Ba2Cu3Ga [Pmm2]
functional: BEEF-vdW
atomic volume: 26.7 Å³/atom

CuAu-ordered Ga0.5Al0.5N [P-4m2, No. 115], at 12 gigapascals
functional: DFT (PBEsol)
wavenumber of the lowest-lying optical phonon at the Brillouin zone centre (negative if imaginary): 252.8 cm-1
κl,avg (300 K): 181.9 W/m-K
in-plane (⊥ c) lattice thermal conductivity at room temperature: 198.4 W/m-K
lattice thermal conductivity parallel to c (300 K): 149.0 W/m-K
κl,avg (300 K, no isotope scattering): 200.8 W/m-K

GeTiZn2 [P4/mmm, No. 123]
functional: DFT-LDA
atomic volume: 13.9 Å³/atom

RbK2AgO2 [I4/mmm]
functional: DFT (PBEsol)
bulk modulus: 32 GPa

W5Cr [P4/mmm], on the lattice of V5Cr
functional: PET-OMat-S (machine-learned potential)
wavenumber of the lowest-lying optical phonon at the Brillouin zone centre (negative if imaginary): 108.9 cm-1

Au2Ga2SeTe3 [C2, No. 5], -2.4% isotropic strain within the (001) plane
functional: r2SCAN+D3(BJ)
atomic volume: 27.5 Å³/atom

F6KRbZr [P312, No. 149]
functional: PET-MAD-S 1.6 (machine-learned potential)
formation energy: -3.67 eV per atom

indium sulfide (In2S3) [R-3m, No. 166]
functional: optB86b-vdW
formation energy: -0.67 eV per atom
experiment: In2S3 (I41/amd): formation enthalpy -85 kcal/mol (298 K)

HgNa2Te [Fm-3m, No. 225]
functional: rMS-RPBEl
atomic volume: 29.4 Å³/atom

ZnSc3Ru2 [P4/mmm]
functional: DFT (r2SCAN)
atomic volume: 17.1 Å³/atom

GaAl3PSb3 [Cm]
functional: DFT (PBEsol)
hole conductivity effective mass (directional harmonic mean): 0.162 mₑ
GH: 32.53 GPa
Hill Young's modulus EH: 82.45 GPa
Voigt-Reuss-Hill Poisson ratio ν_VRH: 0.267
calculated Vickers hardness (empirical relation): 4.912 GPa

GdTeSe2O [P4/nmm]
functional: DFT (PBEsol)
magnetic moment per atom: 1.40 μB per atom

RbAgZnS2 [C2/c]
functional: DD-r2SCANH+SOC
computed bandgap: 2.79 eV
experiment: RbAgZnS2 (alloy, I4/mmm): band gap 2.05 eV (UV-vis diffuse reflectance)

CVZr [C2/m, No. 12]
functional: DFT-LDA
remark: doubtful: it includes the strain energy of another functional's geometry
formation energy: -0.52 eV per atom

tin monoxide (SnO) [Pca2_1, No. 29], at 2 gigapascals
functional: r2SCAN+rVV10
wavenumber of the lowest-lying optical phonon at the Brillouin zone centre (negative if imaginary): 84.46 cm-1

NbZn2Ga [P4/mmm]
functional: DFT (PBEsol)
density of states within about 0.2 eV of the Fermi energy: 0.214 states/eV per atom
Fermi velocity averaged over the Fermi surface: 7.479 10⁵ m/s
GH: 88.79 GPa
Hill Young's modulus EH: 220.6 GPa
elastic tensor component C11: 251.1 GPa
elastic tensor component C12: 95.57 GPa